Ru$_{5}$Pt$_{2}$Si$_{2}$Ge$_{2}$ (P3m1), P = 5 GPa by r²SCAN => volume 14.5 Å^3/atom
InGa$_{5}$P$_{2}$Sb$_{4}$ (P3m1) by MACE-MPA-0 (machine-learned potential) => volume 27.8 Å^3/atom
CdScBi (P4/nmm) by MACE-MPA-0 (machine-learned potential) => volume 26.3 Å^3/atom
La4PdO7 (C2/m), -1.5% uniaxial strain along [100] by GGA-PBEsol => volume 15.0 Å^3/atom; vs experiment: unstrained La4PdO7 (C2/m): volume = 15.51 Å³/atom (diffraction)
ScB4As5 (I-4) by GGA-PBEsol => volume 15.9 Å^3/atom
LuSc$_{3}$In$_{2}$F$_{14}$ (Imm2) by optB88-vdW => volume 15.0 Å^3/atom
B2SbAs (P-4m2) by MACE-MPA-0 (machine-learned potential) => volume 16.1 Å^3/atom
V$_{3}$B$_{4}$ (Immm), uniaxial [001] strain of +1.5% by GGA-PBEsol => volume 8.4 Å^3/atom; vs experiment: unstrained V3B4 (Immm): volume = 8.62 Å³/atom (295 K, diffraction)
GeHBr$_{3}$ (P6$_{3}$) by r²SCAN+D3(BJ) => volume 30.2 Å^3/atom
GeSe (P63/mmc) by vdW-DF-cx => volume 23.4 Å^3/atom; vs experiment: GeSe (Pnma): volume = 22.91 Å³/atom (diffraction)
ordered LiInTe$_{1.5}$S$_{0.5}$ (C2) by GGA-PBEsol => volume 29.6 Å^3/atom
NbGeO$_{4}$ (Cmmm), (001) in-plane biaxial strain of -1% by PET-OMAD-S (machine-learned potential) => volume 10.4 Å^3/atom
Y$_{4}$AlS$_{3}$ (I4/mmm) by r²SCAN => volume 22.7 Å^3/atom
ScI$_{3}$ (P6$_{3}$/m), initial space group P63/m by HSE06+D3 => volume 45.1 Å^3/atom
Ag$_{3}$Au$_{3}$In$_{2}$ (C2), (001) in-plane biaxial strain of +1% by GGA-PBEsol => volume 17.9 Å^3/atom
CaYPd$_{5}$AsP (P4mm) by r²SCAN => volume 17.3 Å^3/atom
V$_{3}$Se$_{4}$Te$_{2}$ (P3m1), spin-unpolarized by rev-vdW-DF2 => volume 21.9 Å^3/atom
Mg$_{2}$RuH$_{6}$ (Fm$\bar{3}$m), P = 6 GPa by r²SCAN => volume 7.5 Å^3/atom
Ni$_{2}$Pd$_{8}$Ga (C2/m) by GGA-PBEsol => volume 13.8 Å^3/atom
CaCoS$_{2}$O$_{8}$ (C2/m), uniaxial [100] strain of -0.5% by MACE-MPA-0 (machine-learned potential) => volume 13.0 Å^3/atom
Cs$_{2}$AuBi (Cmcm) by GGA-PBEsol => volume 42.4 Å^3/atom
Y3As2 (R-3m) by vdW-DF3-opt1 => volume 26.9 Å^3/atom
Cu$_{2}$ZnSnS$_{3}$Se (Cc), (001) in-plane biaxial strain of +3% by r²SCAN => volume 21.5 Å^3/atom
Ta2WMo6 (C2/m), +2% uniaxial strain along [001] by HISS => volume 16.0 Å^3/atom